First-principles data

With DFT-HSE06, we obtain for tetragonal WCaO4 (at 12 GPa) a lattice constant a of 5.089 Å, a lattice parameter c of 10.84 Å, a ρ of 6.813 g cm⁻³, an average distance from each atom to its closest neighbor of 1.869 Å, a min. O–1NN distance of 1.774 Å and a maximum first-shell bond length around oxygen of 1.774 Å. Experiment gives WCaO4 (I41/a) at ambient pressure a density of 6.12 g/cm³ (293 K). Experiment gives WCaO4 (scheelite, I41/a) at ambient pressure a = 5.242, c = 11.372 Å (298 K, X-ray diffraction).
Calculations on CoMo [Pmma, #51] with DFT-r2SCAN yield a lattice constant a of 4.231 Å, a b lattice parameter of 2.616 Å, a lattice parameter c of 4.568 Å, a ρ of 10.17 g cm⁻³ and an average distance from each atom to its closest neighbor of 2.571 Å.
Calculations on TiMo2Se6 [P3m1] (-1.5% biaxial strain in the (0001) plane) with r2SCAN+D3(BJ) yield a lattice constant a of 3.308 Å, a lattice parameter c of 19.38 Å, a ρ of 6.452 g cm⁻³, an average distance from each atom to its closest neighbor of 2.523 Å, a min. Mo–1NN distance of 2.524 Å and a maximum first-shell bond length around molybdenum of 2.526 Å.
With DFT-r2SCAN, we obtain for PtNb4 [Fmmm, #69] a lattice constant a of 3.491 Å, a b lattice parameter of 4.375 Å, a lattice parameter c of 22.76 Å, a ρ of 10.83 g cm⁻³, an average distance from each atom to its closest neighbor of 2.774 Å and an average nearest-neighbor distance around Nb (CN = 14) of 3.036 Å.
Calculations on MnPdSrGe2 [F222, #22] with DFT-PBEsol yield a lattice constant a of 6.014 Å, a b lattice parameter of 6.020 Å, a lattice parameter c of 10.51 Å, a ρ of 6.881 g cm⁻³, an average distance from each atom to its closest neighbor of 2.650 Å and an average nearest-neighbor distance around Ge (CN = 5) of 2.525 Å.
Calculations on Pt3TeS2Se3 [Cm, #8] (-1% uniaxial strain along [010]) with r2SCAN+D3(BJ) yield a lattice constant a of 12.43 Å, a b lattice parameter of 3.683 Å, a lattice parameter c of 8.391 Å, a ρ of 8.862 g cm⁻³, an average distance from each atom to its closest neighbor of 2.470 Å and a min. S–1NN distance of 2.389 Å.
With DFT-r2SCAN, we obtain for Al2In2NAs3 [Amm2, #38] a lattice constant a of 4.012 Å, a b lattice parameter of 7.858 Å, a lattice parameter c of 11.05 Å, a ρ of 4.982 g cm⁻³ and an average distance from each atom to its closest neighbor of 2.267 Å.
Calculations on Al2GaN3 [P6_3mc, #186] (+0.5% biaxial strain in the (0001) plane) with DFT-r2SCAN yield a lattice constant a of 3.147 Å, a lattice parameter c of 15.13 Å, a ρ of 4.239 g cm⁻³, an average distance from each atom to its closest neighbor of 1.903 Å, a min. Al–1NN distance of 1.895 Å and a maximum first-shell bond length around aluminum of 1.907 Å.
Calculations on PtSrBaO3 [C2/m, #12] with DFT-HSE06 yield a lattice constant a of 13.53 Å, a b lattice parameter of 4.004 Å, a lattice parameter c of 7.529 Å, a ρ of 7.932 g cm⁻³, an average distance from each atom to its closest neighbor of 2.204 Å and an angle β between the conventional lattice vectors a and c of 106.1 °.
With DFT-r2SCAN, we obtain for MoN [P6_3/mmc, #194] (+0.5% uniaxial strain along [0001]) a lattice constant a of 2.842 Å, a lattice parameter c of 11.45 Å, a ρ of 9.120 g cm⁻³, an average distance from each atom to its closest neighbor of 2.158 Å, a min. Mo–1NN distance of 2.139 Å and a maximum first-shell bond length around molybdenum of 2.217 Å. Measurements on unstrained MoN (hexagonal) find a density of 9.18 g/cm³ (theoretical density).
With DFT-r2SCAN, we obtain for CdMg2CaO4 [Cmmm, #65] (-1.5% biaxial strain in the (001) plane) a lattice constant a of 6.289 Å, a b lattice parameter of 8.939 Å, a lattice parameter c of 3.254 Å, a ρ of 4.813 g cm⁻³, an average distance from each atom to its closest neighbor of 2.233 Å and a min. Mg–1NN distance of 2.235 Å.
With DFT-r2SCAN, we obtain for rock-salt RbH a lattice constant a of 6.004 Å, a ρ of 2.654 g cm⁻³, an average distance from each atom to its closest neighbor of 3.002 Å and an average nearest-neighbor distance around H (CN = 6) of 3.002 Å. As measured, it has a = 6.037 Å (rock salt, X-ray diffraction) and a density of 2.595 g/cm³ (rock-salt).
Calculations on LaLiOS [P4/nmm, #129] with DFT-r2SCAN yield a lattice constant a of 4.010 Å, a lattice parameter c of 8.740 Å, a ρ of 4.582 g cm⁻³ and an average distance from each atom to its closest neighbor of 2.405 Å.
With r2SCAN+D3(BJ), we obtain for Ga4Se3S [P6_3mc, #186] (-1.2% biaxial strain in the (0001) plane) a lattice constant a of 3.667 Å, a lattice parameter c of 32.12 Å, a ρ of 4.863 g cm⁻³, an average distance from each atom to its closest neighbor of 2.410 Å, a min. Ga–1NN distance of 2.354 Å and a maximum first-shell bond length around gallium of 2.432 Å.
Calculations on CdSnO3 [P21/m] with DFT-r2SCAN yield a lattice constant a of 5.833 Å, a b lattice parameter of 3.253 Å, a lattice parameter c of 8.340 Å, a ρ of 6.184 g cm⁻³, an average distance from each atom to its closest neighbor of 2.056 Å and an angle β between the conventional lattice vectors a and c of 108.7 °. When CdSnO3 (perovskite type, Pnma) is measured, the density is 7.615 g/cm³ (X-ray cell volume).
Calculations on Ge-II with DFT-PBEsol (remark: doubtful: the k-mesh, or the interpolation on it, may be too coarse) yield a lattice constant a of 5.086 Å and a lattice parameter c of 2.845 Å.
Calculations on InAlN2 [I-42d] (-0.5% uniaxial strain along [001]) with DFT-r2SCAN yield a lattice constant a of 4.717 Å, a lattice parameter c of 9.137 Å, a ρ of 5.547 g cm⁻³, an average distance from each atom to its closest neighbor of 1.963 Å, a min. In–1NN distance of 2.165 Å and a maximum first-shell bond length around indium of 2.165 Å.
With DFT-r2SCAN, we obtain for Zr2CO [R-3m, #166] (-1% uniaxial strain along [0001]) a lattice constant a of 3.290 Å, a lattice parameter c of 16.13 Å, a ρ of 6.937 g cm⁻³, an average distance from each atom to its closest neighbor of 2.298 Å, a min. C–1NN distance of 2.268 Å and a maximum first-shell bond length around carbon of 2.268 Å.
Calculations on Rb2HgO2 [I4/mmm] with DFT-PBEsol yield a lattice constant a of 4.118 Å, a lattice parameter c of 14.20 Å, a ρ of 5.564 g cm⁻³, an average distance from each atom to its closest neighbor of 2.287 Å, a min. Rb–1NN distance of 2.748 Å and a maximum first-shell bond length around rubidium of 2.939 Å. In the lab, it shows a = 4.13, c = 14.19 Å (diffraction).
With DFT-HSE06, we obtain for Sn2Mg2P3As [C2, #5] (+1.5% biaxial strain in the (001) plane) a lattice constant a of 13.20 Å, a b lattice parameter of 6.015 Å, a lattice parameter c of 5.891 Å, a ρ of 3.623 g cm⁻³, an average distance from each atom to its closest neighbor of 2.547 Å and a min. As–1NN distance of 2.602 Å.
With DFT-r2SCAN, we obtain for ScO [P6_3/mmc, #194] a lattice constant a of 3.097 Å, a lattice parameter c of 5.325 Å, a ρ of 4.577 g cm⁻³ and an average distance from each atom to its closest neighbor of 2.229 Å.
With DFT-HSE06, we obtain for CuKO [I4/mmm, #139] a lattice constant a of 9.357 Å, a lattice parameter c of 5.507 Å, a ρ of 3.268 g cm⁻³ and an average distance from each atom to its closest neighbor of 2.129 Å. When it is measured, a = 9.35, c = 5.44 Å (diffraction). When CuKO (KAgO type, I-4m2) is measured, the density is 3.32 g/cm³ (X-ray density).
With DFT-HSE06, we obtain for chalcostibite CuSbS2 [Pnma] (+3.6% uniaxial strain along [100]) a lattice constant a of 6.286 Å, a b lattice parameter of 3.790 Å, a lattice parameter c of 14.46 Å, a ρ of 4.808 g cm⁻³, an average distance from each atom to its closest neighbor of 2.363 Å and a min. S–1NN distance of 2.334 Å. As measured, CuSbS2 (Pnma) has a = 6.018, b = 3.796, c = 14.495 Å (diffraction, on the paper's own axes). As measured, unstrained CuSbS2 (chalcostibite, Pnma) has a density of 4.95 g/cm³ (natural mineral).
With DFT-r2SCAN, we obtain for Al2SbAs [P4/mmm, #123] (+2.4% uniaxial strain along [110]) a lattice constant a of 3.949 Å, a lattice parameter c of 5.463 Å, a ρ of 4.887 g cm⁻³, an average distance from each atom to its closest neighbor of 2.731 Å, a min. Al–1NN distance of 2.731 Å and a maximum first-shell bond length around aluminum of 2.834 Å.
Calculations on Ag2SiTe3 [Imm2, #44] with DFT-r2SCAN yield a lattice constant a of 4.349 Å, a b lattice parameter of 13.09 Å, a lattice parameter c of 6.430 Å, a ρ of 5.684 g cm⁻³ and an average distance from each atom to its closest neighbor of 2.611 Å.
Calculations on MnS2 [P-3m1, #164] with r2SCAN+rVV10 yield a lattice constant a of 3.358 Å, a lattice parameter c of 5.628 Å, a ρ of 3.597 g cm⁻³ and an average distance from each atom to its closest neighbor of 2.338 Å. As measured, MnS2 (Pa-3) has a density of 3.463 g/cm³ (specific gravity relative to water).
Calculations on ZnSiN2 [I-42d] with DFT-HSE06 yield a lattice constant a of 4.448 Å, a lattice parameter c of 8.289 Å, a ρ of 4.921 g cm⁻³, an average distance from each atom to its closest neighbor of 1.820 Å, a min. Si–1NN distance of 1.745 Å and a maximum first-shell bond length around silicon of 1.745 Å.
With DFT-r2SCAN, we obtain for Al2GaInN4 [R3m, #160] (-2.4% biaxial strain in the (0001) plane) a lattice constant a of 3.140 Å, a lattice parameter c of 32.21 Å, a ρ of 5.335 g cm⁻³, an average distance from each atom to its closest neighbor of 1.912 Å, a min. Ga–1NN distance of 1.909 Å and a maximum first-shell bond length around gallium of 1.941 Å.
Calculations on Cd2Ge2PAs3 [C2, #5] with DFT-PBEsol yield a lattice constant a of 12.59 Å, a b lattice parameter of 5.905 Å, a lattice parameter c of 5.861 Å, a ρ of 5.366 g cm⁻³, an average distance from each atom to its closest neighbor of 2.431 Å and an angle β between the conventional lattice vectors a and c of 117.2 °.
With DFT-r2SCAN, we obtain for AlZnPdRh [P4mm, #99] (at 3 GPa) a lattice constant a of 3.006 Å, a lattice parameter c of 5.925 Å, a ρ of 9.360 g cm⁻³, an average distance from each atom to its closest neighbor of 2.569 Å, a min. Zn–1NN distance of 2.597 Å and a maximum first-shell bond length around zinc of 3.053 Å.
With DFT-r2SCAN, we obtain for ScBi2SbS6 [P1] a lattice constant a of 8.097 Å, a b lattice parameter of 8.125 Å, a lattice parameter c of 8.153 Å, a ρ of 4.874 g cm⁻³, an average distance from each atom to its closest neighbor of 2.552 Å and a min. S–1NN distance of 2.455 Å.
With DFT-HSE06, we obtain for Cd3Mg2Se3Te2 [R3m, #160] (-2.4% uniaxial strain along [0001]) a lattice constant a of 4.454 Å, a lattice parameter c of 52.73 Å, a ρ of 4.828 g cm⁻³, an average distance from each atom to its closest neighbor of 2.648 Å, a min. Te–1NN distance of 2.744 Å and a maximum first-shell bond length around tellurium of 2.811 Å.